Calculated properties

With r²SCAN, we obtain for La12Ni23Rh36Pd [P-6m2] a mean atomic volume of 16 A^3/atom.
With HSE06, we obtain for α-CuInSe2 a mean atomic volume of 25 A^3/atom. In the lab, it shows a volume of 24.26 Å³/atom (diffraction).
Calculations on Ba3Al2Si2 [Immm] with r²SCAN yield a mean atomic volume of 32 A^3/atom. When it is measured, the volume is 29.86 Å³/atom (diffraction).
With GGA-PBEsol, we obtain for La3IrGe2 [Pnma] a mean atomic volume of 26 A^3/atom.
With r2SCAN+rVV10, we obtain for La4Sb3Cl [I4/mmm] a mean atomic volume of 33 A^3/atom.
With r2SCAN+rVV10, we obtain for BiInTe [Pnma] a mean atomic volume of 35 A^3/atom.
With r2SCAN+rVV10, we obtain for 1T-GeS2 [P-3m1] (no spin) a mean atomic volume of 20 A^3/atom. Experimentally, GeS2 (I-42d) has a volume of 22.88 Å³/atom (diffraction).
Calculations on Y6C2N [C2/m] with r2SCAN+D4 yield a mean atomic volume of 22 A^3/atom.
With r²SCAN, we obtain for TiNiSb [F-43m] a mean atomic volume of 17 A^3/atom. Measurements on it find a volume of 16.92 Å³/atom (diffraction).
Calculations on Ba4CoO6 [R-3c] with r²SCAN yield a mean atomic volume of 17 A^3/atom.
With r2SCAN+U, we obtain for Ba5Co5O14 [C2] a mean atomic volume of 14 A^3/atom.
With r²SCAN, we obtain for Cu3CrSe4 [P-43m] a mean atomic volume of 22 A^3/atom.